Simulation summary

## KGaGe (space group P63/mmc)
SevenNet-0+D3(BJ) (machine-learned potential) results
volume: 28 Å³ per atom

## B5N2P2As (space group I-4m2, tetragonal), uniaxial strain ε = -1% along [001]
HSE06 results
volume: 9 Å³ per atom

## YPdGa6 (space group P4/mmm, tetragonal)
optPBE-vdW results
volume: 19 Å³ per atom

## Cs2NaRhCl6 (space group P-3m1, trigonal)
PET-OMAD-S (machine-learned potential) results
volume: 30 Å³ per atom

## Sc5Co4Fe (space group P4/mmm, tetragonal)
PET-OMat-S (machine-learned potential) results
volume: 15 Å³ per atom

## PtTe5 (space group P2/m, monoclinic)
PET-OMat-S (machine-learned potential) results
volume: 30 Å³ per atom

## Pt8B3C (space group P4/mmm)
HSE06 results
volume: 13 Å³ per atom

## ordered Mg0.6Zn0.4Se0.4Te0.6 (space group R3m, rhombohedral), (10-10) in-plane biaxial strain of +1%
BLYP results
volume: 32 Å³ per atom

## HgIn2Te3Se (space group Cm, monoclinic)
PET-OMAD-S (machine-learned potential) results
volume: 33 Å³ per atom

## In4N3P (space group Pm)
PBEsol results
volume: 18 Å³ per atom

## Pb4MgS4Se (space group R-3m)
HSE06 results
volume: 25 Å³ per atom

## ordered Ga0.4Al0.6P (space group R3m, rhombohedral), at p = 1 GPa
MACE-MPA-0 (machine-learned potential) results
volume: 21 Å³ per atom

## delafossite ScCuO2 (space group R-3m), -1.6% uniaxial strain along [1-100]
PBEsol results
volume: 12 Å³ per atom
experiment: unstrained ScCuO2 (R-3m): volume 12.75 Å³/atom (diffraction)

## AuInSn2 (space group P4/mmm)
PBEsol results
volume: 24 Å³ per atom

## Rb2PdHg2Cl8 (space group C2/m)
mBEEF results
volume: 31 Å³ per atom
experiment: volume 27.85 Å³/atom (diffraction)

## ordered Ge0.5Si0.5O2 (space group Cmmm, orthorhombic), at p = 8 GPa
WC results
volume: 8 Å³ per atom

## BaMgIn2 (space group Fm-3m, cubic)
PET-OMAD-S (machine-learned potential) results
volume: 28 Å³ per atom

## PO2 (space group Im-3, cubic)
r²SCAN+D3(BJ)-ATM results
volume: 15 Å³ per atom

## TaNb4Mo (space group Cmmm, orthorhombic), uniaxial strain ε = +2% along [100]
HSE06 results
volume: 18 Å³ per atom

## Ru5Ge (space group P2/m, monoclinic), uniaxial strain ε = -1% along [010]
PBEsol results
remark: doubtful: it relaxed to a cell whose proportions differ from the given one's by over 8%
volume: 14 Å³ per atom

## ordered Al0.5Ga0.5N (space group P3m1, trigonal), periodic 3/3 multilayer
PET-OMat-S+D3(BJ) (machine-learned potential) results
volume: 11 Å³ per atom

## ordered Sr0.75Ca0.25O (space group Pm-3m, cubic)
AM05 results
volume: 16 Å³ per atom

## ordered Ga0.75Al0.25P0.5Sb0.5 (space group P3m1, trigonal)
HSE06 results
volume: 25 Å³ per atom

## MoSeTe (space group R3m, rhombohedral)
vdW-DF-cx results
volume: 22 Å³ per atom